First-principles data

α-AgGaO2 (R-3m), +4.5% shear strain between [11-20] and [0001] by LDA -> E(ε) − E(0) 1.302 meV atom⁻¹, tangential stress 0.778 GPa
tetragonal IrO2 (P4_2/mnm), -1.5% uniaxial strain parallel to [001] by MS-B86bl -> cell volume per atom 10.7 Å^3/atom; vs lab value: unstrained IrO2 (P42/mnm): volume = 10.68 Å³/atom (diffraction)
orthorhombic Al4CuPtTi2 (Amm2) by r2SCAN -> ΔEf -0.56 eV atom⁻¹
monoclinic Cd2Cl4I2Mn (C2/m) by optPBE-vdW -> total magnetic moment per atom 0.56 Bohr magnetons per atom
Lu6In2O (Fm-3m) by r2SCAN (remark: doubtful: the result may have an error that comes from the set-up or the analysis) -> bulk modulus B0 75 GPa
tetragonal Fe3N2 (I4/mmm) by rev-vdW-DF2 (remark: not the ground state) -> average DOS within approximately ±0.4 eV of the Fermi level 1.192 states/eV per atom, largest atomic spin magnetic moment 2.425 Bohr magnetons
orthorhombic Cd3InLa6 (Pmm2) by PET-MAD-S 1.6 (machine-learned potential) -> ΔEf -0.34 eV atom⁻¹
tetragonal Al2As2InP (I-4m2) by r2SCAN+D3(BJ) -> computed bandgap energy 1.70 eV